Compound	Space group	System	Method	Remark	Result	measured
triclinic NbS₃	-	-	GW (G0W0 from r²SCAN)	-	theoretical largest E_g near the Fermi energy 0.989 eV; theoretical HOMO-LUMO gap 0.989 eV	band gap = 1.0 eV (photoconduction edge)
Au1 In1 Sb2	#156	(112̄0) slab, film thickness 6.4 Å	DFT (PBEsol)	-	conduction band minimum below the vacuum level 4.64 eV	-
ordered In₀.₇₅Ga₀.₂₅As₀.₇₅Sb₀.₂₅	#160	Ga-site Fe, substitution level 1/4	PET-OMat-S (machine-learned potential)	-	substitution energy 1.79 eV	-
Fe13 Ge1 Sn2	#123	-	SCAN+rVV10	-	theoretical VBM–CBM gap 0.00 eV	-
As3 Cs1 Mg4	#123	As-site Ge (8-fold site), substitution level 1/12	DFT (r2SCAN)	-	substitution energy 2.04 eV	-
Ga1 Ni1 Zr4	#97	(100) slab, film thickness 13.3 Å	DFT (PBEsol)	-	average DOS within approximately ±0.2 eV of the Fermi level 1.206 states/eV per atom	-
Ag1 C2 Rb1	#123	-	DFT (PBEsol)	-	Voigt–Reuss–Hill shear modulus 14.57 GPa; Hill-averaged Young's modulus 37.72 GPa; C11 26.13 GPa; C12 14.76 GPa; C13 1.41 GPa; C33 289.3 GPa	-
Al3 Ca3 Pt1 Sn2	#189	(101̄0) slab, film thickness 6.3 Å	PET-MAD-S 1.6 (machine-learned potential)	-	surface energy γ 0.96 J m⁻²	-
Mn4InCo7Si4	Fd-3m	far pair	r²SCAN+rVV10	-	average DOS within approximately ±0.4 eV of the Fermi level 0.287 states/eV per atom; near-E_F spin polarization 38.43 %; total magnetization of the cell 42.86 Bohr magnetons; maximum local spin moment 3.403 Bohr magnetons	-
Ag1 Al4 Ca2 Ga3	#21	Ga-site Hg (4-fold site), substitution level 1/9	PET-OMAD-S (machine-learned potential)	-	substitution energy 0.10 eV	-
Ag1 Mg6 Rh1	#139	(100) slab, film thickness 11.4 Å	r²SCAN+SOC	-	WF 3.98 eV	-
Au1 Co3 Sn2	#164	(101̄0) slab, film thickness 3.7 Å	DFT (PBEsol)	doubtful	average DOS within approximately ±0.2 eV of the Fermi level 1.549 states/eV per atom	-
Ca2 Ge3 Mg1 Pt4	#21	neutral Pt monovacancy (site 2 of 3), supercell size: 30 atoms, reference: pure elements	hybrid DFT (HSE06)	doubtful: it includes the strain energy of another functional's geometry	E_form 1.50 eV	-
tetragonal CsSrCl₃	-	-	HSEsol	-	volume 34.4 Å³/atom	-
moncheite (PtTe₂)	-	Pt-site Al, substitution level 1/9	DFT (r2SCAN)	-	average DOS within approximately ±0.4 eV of the Fermi level 0.300 states/eV per atom	-
Sc3SiC	Pm-3m	-	HSE12	-	compression modulus 119 GPa	-
Cu1 Pt2 Sc4 Zn1	-	(112̄0)-oriented film, slab thickness ca. 9 Å, Miller indices {110} in the underlying cubic lattice, Ni substitution at the outermost Cu positions	WC	-	average DOS within approximately ±0.2 eV of the Fermi level 0.798 states/eV per atom	-
Pb1 Te2	#58	-	rev-vdW-DF2	-	volume 40.2 Å³/atom	-
ordered Hf₀.₅Zr₀.₅Ir₂Zn	#123	Zr-site Sc, substitution level 1/4	DFT (r2SCAN)	-	unit cell dimension a 4.437 Å; unit cell dimension c 6.275 Å; ⟨d⟩ from the doped site to its 8 NNs 2.716 Å; ΔV/V (per-atom volumes) -0.529 %	-
Ba3 Mg2	#123	-	hybrid DFT (HSE06)	doubtful: it includes the strain energy of another functional's geometry	enthalpy of formation -0.05 eV per atom	-
K3 Po2 Se2 Ta1	#42	Po-site I, substitution level 1/8	optB88-vdW	-	total magnetization of the cell 1 Bohr magnetons; maximum local spin moment 0.549 Bohr magnetons	-
Mg3 Ru2 Y4	#10	(110) slab, film thickness 6.8 Å	SG4	-	average DOS within approximately ±0.2 eV of the Fermi level 0.753 states/eV per atom	-
Ga5 Ti5 Zn2	#12	neutral Ti monovacancy (next to 6 Ga, 2 Ti and 4 Zn), supercell size: 36 atoms, reference: pure elements	hybrid DFT (HSE06)	doubtful: it includes the strain energy of another functional's geometry	E_form 2.21 eV	-
Ga12 Ti1 Y3	#123	neutral native Ga interstitial, supercell size: 32 atoms, reference: pure elements	r²SCAN+SOC	-	E_form 0.46 eV	-